Q: What does PBEsol give for MgCdS2 [R3m]?
A: The wavenumber of the lowest-lying optical phonon at the Brillouin zone centre (negative if imaginary) is 57.74 cm^-1.

Task: estimate the PBEsol result for ZrCr2MoN4 [P3m1] (P3m1 ordered phase, 12% dissimilar pairs) (remark: not the ground state; doubtful: the run may have ended in a false, metastable or unconverged electronic or spin state).
Answer: DOS within ~0.4 eV of EF 0.587 states/eV per atom

Q: What does MACE-MPA-0 (machine-learned potential) give for ordered SrZr0.5Hf0.5O3 [P4mm] (remark: without LO-TO splitting)?
A: The top zone-centre optical mode is 779 cm^-1.

Task: estimate the PBE result for Ba2FeNbO6 [P4/mmm] (remark: not the ground state).
Answer: magnetic moment 0.39 μB per atom

Q: What does PBEsol+D3(BJ) give for Li2LaIn [Fm-3m]?
A: The V/N is 20.4 Å³/atom.

Task: estimate the r2SCAN result for ordered Zn0.5Hg0.5S0.5Se0.5 [P3m1].
Answer: harmonic average of the effective mass of holes over crystal directions 0.203 m_0

Q: What does PBE+U give for GdNi5Pb [P63/mmc]?
A: The E_f is -0.20 eV per atom.

Task: estimate the MACE-MPA-0+D3(BJ) (machine-learned potential) result for orthorhombic Sb2Se3 (under biaxial strain of -1.5% in the (100) plane).
Answer: energy difference ΔE with respect to the unstrained lattice 2.278 meV/atom and average in-plane stress (σxx + σyy)/2 (tensile > 0) -0.896 GPa

Task: estimate the PBE+D3 result for a two-dimensional structure of NaGaTe2 (remark: doubtful).
Answer: work function Φ 5.31 eV

Q: What does HSE06@PBE give for RbLiTa2O6 [R32] (on the lattice of KLiTa2O6)?
A: The theoretical lowest direct band-gap energy E_dir is 4.274 eV.

Task: estimate the PBE result for InAl2P3 [Pmm2] (uniaxial [010] strain of +1%).
Answer: V/N 22.6 Å³/atom

Task: estimate the r2SCAN result for ordered Ge0.5Si0.5O2 [C2] (remark: doubtful: it includes the strain energy of another functional's geometry).
Answer: E_f -2.37 eV per atom

Task: estimate the HSE06@PBE result for GeWO5 [I4mm].
Answer: theoretical bandgap 3.63 eV

Q: What does SevenNet-l3i5 (machine-learned potential) give for tetragonal GeO2 (uniaxial [100] strain of +1.6%)?
A: The wavenumber of the lowest-lying optical phonon at the Brillouin zone centre (negative if imaginary) is 160.2 cm^-1.

Task: estimate the MACE-MPA-0 (machine-learned potential) result for ordered Hf0.25Zr0.75N [P4/mmm].
Answer: E_f -1.76 eV per atom

Task: estimate the PBEsol result for CuZnS2 [P3m1] (under biaxial strain of +1% in the (0001) plane).
Answer: relative change in the (0001) interplanar spacing -0.704 %

Q: What does PET-OMAD-S (machine-learned potential) give for TiWN [Cm]?
A: The isotropic shear modulus μ (Hill approximation) is 122.0 GPa, the aggregate Young's modulus Y (VRH) is 316.2 GPa, the VRH Poisson's ratio is 0.295, the aggregate compressional wave velocity VP is 6.055 km/s, the polycrystalline shear wave velocity is 3.262 km/s and the elastic-constant Debye temperature TD is 475.4 K.

Q: What does PBE give for Ta2V3CN4 [P3m1] (ε_biax = +2.4% in the (10-10) plane, all other strains zero)?
A: The DOS within ~0.2 eV of EF is 0.404 states/eV per atom, the energy difference ΔE with respect to the unstrained lattice is 26.78 meV/atom and the average in-plane stress (σxx + σyy)/2 (tensile > 0) is 17.45 GPa.

Q: What does PBEsol give for Ti3Nb2C2N3 [Imm2] (under biaxial strain of -1.5% in the (001) plane)?
A: The V/N is 9.8 Å³/atom.

Q: What does LDA give for ordered InP0.5As0.5 [P-4m2] (ε_biax = +2% in the (100) plane, all other strains zero)?
A: The wavenumber of the lowest-lying optical phonon at the Brillouin zone centre (negative if imaginary) is 62.18 cm^-1.

Task: estimate the r2SCAN result for ScAlBN3 [P3m1] (remark: without LO-TO splitting).
Answer: top zone-centre optical mode 1055 cm^-1

Task: estimate the PBE+U result for CaNi2Cr2O8 [P1].
Answer: magnetic moment 0.46 μB per atom

Task: estimate the BLYP result for Hf2WVO8 [Cmmm] (remark: doubtful: it includes the strain energy of another functional's geometry).
Answer: E_f -2.95 eV per atom

Q: What does PBE give for NbTiO4 [Pc] (remark: doubtful)?
A: The DOS within ~0.4 eV of EF is 0.464 states/eV per atom and the spin polarization near EF is 56.87 %.

Q: What does rev-vdW-DF2 give for PtGeSb2Te5 [P3m1] (ε_biax = +1.5% in the (0001) plane, all other strains zero)?
A: The DOS within ~0.2 eV of EF is 0.708 states/eV per atom, the energy difference ΔE with respect to the unstrained lattice is 4.406 meV/atom and the average in-plane stress (σxx + σyy)/2 (tensile > 0) is 1.553 GPa.

Task: estimate the PBEsol result for 3C-AlN (under biaxial strain of +2.25% in the (111) plane) (remark: without LO-TO splitting).
Answer: top zone-centre optical mode 634 cm^-1
Measurements on AlN (F-43m) find a highest zone-centre phonon of 646 cm⁻¹ (film, infrared spectroscopic ellipsometry).

Q: What does RPBE give for ZrHfSi2 [Pmmm] (on the lattice of ZrTiSi2)?
A: The average band velocity magnitude at EF is 5.131 10⁵ m/s.

Task: estimate the PBEsol result for In2GaAl3N6 [Cm] (ε_biax = -2.25% in the (001) plane, all other strains zero).
Answer: harmonic average of the effective mass of holes over crystal directions 1.220 m_0, energy difference ΔE with respect to the unstrained lattice 16.77 meV/atom and average in-plane stress (σxx + σyy)/2 (tensile > 0) -10.09 GPa

Q: What does PBEsol give for ordered CdS0.6Se0.4 [R3m] (ε_biax = -1.5% in the (11-20) plane, all other strains zero) (remark: doubtful)?
A: The energy difference ΔE with respect to the unstrained lattice is 4.763 meV/atom.

Q: What does PBE give for ZrMoN2 [P-3m1] (+3% biaxial strain in the (11-20) plane, other dimensions held) (remark: doubtful)?
A: The average band velocity magnitude at EF is 3.177 10⁵ m/s.

Task: estimate the SevenNet-0 (machine-learned potential) result for a two-dimensional structure of CdI2 (in-plane strain: +3%, biaxial).
Answer: energy difference ΔE with respect to the unstrained lattice 8.251 meV/atom and average in-plane stress (tensile positive) 0.757 N/m

Q: What does PBE give for BaMnWHfO6 [F-43m]?
A: The DOS within ~0.2 eV of EF is 0.472 states/eV per atom, the spin polarization near EF is -21.39 % and the maximum atom-resolved spin moment is 3.906 μ_B.